Calculated properties

When HfSiC2 (space group P3m1) (+1% uniaxial strain along [0001], other dimensions held) is calculated with MN12-SX, the computed electronic band gap is 1.98 eV.
We ran HSE06 on MgAl4As4Se (space group R3m) and found that its computed electronic band gap is 2.07 eV.
We ran r2SCAN+rVV10 on Ti2NiAl3 (space group R-3m) and found that its computed electronic band gap is 0.00 eV.
We ran HSE06 on Zr4WCr (space group P4/mmm) (on the lattice of Ta4WCr) and found that its computed electronic band gap is 0.00 eV.
We ran LDA on ordered Hg0.5Zn0.5Se0.25Te0.75 (space group P-4m2) and found that its computed electronic band gap is 0.00 eV.
Experiment gives unstrained TeO3 (VF3-type rhombohedral (phase I, beta-TeO3), R-3c) a band gap of 3.25 eV (powder). When tellurium trioxide (space group R-3c) (+3% uniaxial strain along [0001]) is calculated with AM05, the computed electronic band gap is 1.21 eV.
As measured, unstrained Cu2ZnSiS4 (orthorhombic, wurtzite-derived, Pmn21) has a band gap of 3.04 eV. When Cu2ZnSiS4 (space group Pc) (-0.75% biaxial strain in the (001) plane) is calculated with BEEF-vdW, the computed electronic band gap is 1.91 eV.
When Cd4Zn2Se5Te (space group P3m1) is calculated with HSE06, the computed electronic band gap is 0.78 eV.
We ran r2SCANh on ordered In0.25Ga0.5Al0.25Sb (space group Amm2) and found that its computed electronic band gap is 0.89 eV.
When Ga4Te3Se (space group P3m1) (+2.25% shear strain between [0001] and [11-20]) is calculated with HISS+SOC, the computed electronic band gap is 1.24 eV.
We ran HSE06 on ordered In0.5Ga0.5P0.5As0.5 (space group P3m1) and found that its computed electronic band gap is 0.82 eV.
When ScBS3 (space group C2/m) is calculated with GW (G₀W₀@HSE06), the computed electronic band gap is 2.43 eV.
We ran HISS on ordered Pd2Si0.25Ge0.75 (space group I4mm) and found that its computed electronic band gap is 0.00 eV.
When Cu2GeS2Se (space group Imm2) (+1% biaxial strain in the (001) plane, other dimensions held) is calculated with HSE06 (remark: doubtful), the computed electronic band gap is 0.69 eV.
In the lab, BaMoO4 (scheelite, I41/a) shows an optical gap of 4.47 eV (powder, ball-milled 30 min at 850 rpm, crystallite size 27 nm, UV-Vis absorption). When BaMoO4 (space group I41/amd) is calculated with HSE06, the computed electronic band gap is 5.44 eV.
When Mg0.5Zn0.5O (alloy) is measured, the band gap is 4.5 eV (film). We ran r2SCAN on ordered Mg0.5Zn0.5O (space group I4_1/amd) (at 5 GPa) and found that its computed electronic band gap is 2.74 eV.
When NbGaF6 (space group P312) is calculated with HSE03, the computed electronic band gap is 3.84 eV.
We ran PBEsol+DMFT on ordered TiGe0.5Si1.5 (space group P4/mmm) (on the lattice of W2GeSi3) and found that its computed electronic band gap is 0.00 eV.
We ran HISS on PdAuAgIn (space group I-4m2) (-3.6% biaxial strain in the (100) plane) and found that its computed electronic band gap is 0.00 eV.
We ran HSE06 on Mo4GaC2As (space group P-6m2) (on the lattice of V4GaC2As) and found that its computed electronic band gap is 0.00 eV.
We ran LDA+SOC on ZnCu2 (space group Fd-3m) and found that its computed electronic band gap is 0.00 eV.
We ran LDA on bcc sulphur hexafluoride (space group Im-3m) and found that its computed electronic band gap is 6.59 eV.
When SnHfSi2O8 (space group P2/m) (on the lattice of SnGeSi2O8) is calculated with LDA, the computed electronic band gap is 2.22 eV.
When RhPSe (space group P213) is calculated with DSH, the computed electronic band gap is 1.66 eV.
When Ba2MgS3 (space group Immm) is calculated with HSE06, the computed electronic band gap is 3.08 eV.
When SnInPSe (space group P3m1) (on the lattice of SnInAsSe) is calculated with HSE06+D3(BJ), the computed electronic band gap is 0.41 eV.
When In2Ga3AlP6 (space group P-4m2) is calculated with WC, the computed electronic band gap is 1.20 eV.
We ran AM05 on B3NP2 (space group Imm2) and found that its computed electronic band gap is 0.55 eV.
We ran HSE06 on MoPtAl2 (space group P4/mmm) and found that its computed electronic band gap is 0.00 eV.
We ran r2SCAN+rVV10 on MgGaScSe2Te2 (space group C2) (on the lattice of MgGaAlSe2Te2) and found that its computed electronic band gap is 1.39 eV.
We ran HSE06 on LaYS2 (space group P4/mmm) and found that its computed electronic band gap is 0.00 eV.
We ran LDA on KSr2O6I (space group R-3) (-1.5% biaxial strain in the (11-20) plane) (remark: doubtful: the cells may differ in a second way, such as a distortion that only some of them made, so their differences needn't come from the stated change) and found that its computed electronic band gap is 2.09 eV.